Within HSE, cubic PoO₂ (Fm3̄m) is found to have a calculated electronic band gap of 2.60 eV.
CaFe2Si2 (I4/mmm) (+1% uniaxial strain along [100]) was studied in SCAN+rVV10, where its calculated electronic band gap equals 0.00 eV.
rhombohedral AlB₆N₄P₃ (R3m) was studied in SCAN (remark: doubtful: the gap is so narrow that the bands may be crossed or inverted), where its calculated electronic band gap equals 0.08 eV.
monoclinic Na₃Ag₂AuF₆ (C2/m) (ε_biax = +0.8% in the (001) plane) was studied in r²SCAN, where its calculated electronic band gap equals 2.40 eV.
Within HSE, Sc2Pd2LiAu (Amm2) is found to have a calculated electronic band gap of 0.00 eV.
Within HSE, KMg4SbBi2 (P4/mmm) (+2.4% uniaxial strain along [001]) is found to have a calculated electronic band gap of 1.27 eV.
tetragonal In₂PtAg (P4/mmm) was studied in rev-vdW-DF2, where its calculated electronic band gap equals 0.00 eV.
cristobalite-type GeO₂ (P4₁2₁2) (ε_biax = -1.5% in the (100) plane) was studied in revM06, where its calculated electronic band gap equals 7.64 eV. When unstrained GeO2 (rutile, P42/mnm) is measured, the band gap is 4.68 eV (10 K, optical absorption).
Within HSEsol+SOC, monoclinic Cd₄S₃Te (Cm) (-1.5% strain along [100], no Poisson relaxation) is found to have a calculated electronic band gap of 1.19 eV.
Within GGA-PBEsol, orthorhombic SiSe₂ (C222₁) is found to have a calculated electronic band gap of 1.81 eV. In the lab, SiSe2 (phase not stated) shows a band gap of 2.4 eV.
Within TASK, hexagonal Pb₅HgSe₄Te₂ (P6̄m2) is found to have a calculated electronic band gap of 0.33 eV.
cubic Rh₂ZnAl (Fm3̄m) was studied in HSEsol, where its calculated electronic band gap equals 0.00 eV.
cubic Sr₃InO (Pm3̄m) (ε_biax = +2% in the (001) plane) was studied in revTPSS, where its calculated electronic band gap equals 0.00 eV.
tetragonal FrRbK₂OBr₂ (I4mm) was studied in DSH, where its calculated electronic band gap equals 4.22 eV.
Within HISS, tetragonal Hf₂SnSb₃ (P4̄m2) (biaxially strained by +2.25% in the (100) plane, cell otherwise fixed) is found to have a calculated electronic band gap of 0.00 eV.
BaSrCd2Zn2 (P-3m1) was studied in r²SCAN, where its calculated electronic band gap equals 0.00 eV.
Within HSE, tetragonal FeNi₅Zn₂C₂ (I4/mmm) is found to have a calculated electronic band gap of 0.00 eV.
Within GW (G0W0@PBE), tetragonal Mg₂SSe (P4̄m2) is found to have a calculated electronic band gap of 4.31 eV.
monoclinic Ba₂YAg₅S₆ (C2/m) (ε_biax = +1% in the (010) plane) was studied in r2SCAN0, where its calculated electronic band gap equals 2.98 eV.
Within HSE, tetragonal CaGeN (P4/nmm) (+1% [001] uniaxial strain) is found to have a calculated electronic band gap of 0.00 eV.
Within HSE, LaSbO4 (I41/a) is found to have a calculated electronic band gap of 4.68 eV.
rhombohedral GaAlPAs (R3m) (at the lattice parameters of InAlPAs) was studied in HSE03, where its calculated electronic band gap equals 1.23 eV.
tetragonal CaYRh₂ (P4/mmm) was studied in HSE, where its calculated electronic band gap equals 0.00 eV.
Within MS0, monoclinic MoTiSiGe₃ (C2) is found to have a calculated electronic band gap of 0.00 eV.
Within r2SCAN+D4, monoclinic RbLiZnS₂ (C2/c) (ε_biax = +1.5% in the (100) plane) is found to have a calculated electronic band gap of 3.21 eV.
Within HSE, tetragonal YAsTe (P4/nmm) (at the lattice parameters of ScAsTe) is found to have a calculated electronic band gap of 0.00 eV.
Within GGA-PBEsol, orthorhombic Zn₃STe₂ (Imm2) is found to have a calculated electronic band gap of 1.03 eV.
monoclinic Ni₂InF₈ (C2/m) (at the lattice parameters of Pd₂InF₈) was studied in HSE, where its calculated electronic band gap equals 0.00 eV.
tetragonal Sr₂MnO₂Cl₂ (I4/mmm) (+0.8% [001] uniaxial strain) was studied in LDA, where its calculated electronic band gap equals 0.00 eV.
Within MS0, cubic Au (Fm3̄m) (+0.75% [111] uniaxial strain) is found to have a calculated electronic band gap of 0.00 eV. Experiment gives unstrained Au (Fm-3m) a band gap of 0 eV (a metal, no gap).
Within HSE06+D3(BJ), trigonal PSCl (P3m1) is found to have a calculated electronic band gap of 1.66 eV.
hexagonal AsSCl (P6₃mc) was studied in HSE06+D3(BJ), where its calculated electronic band gap equals 2.02 eV.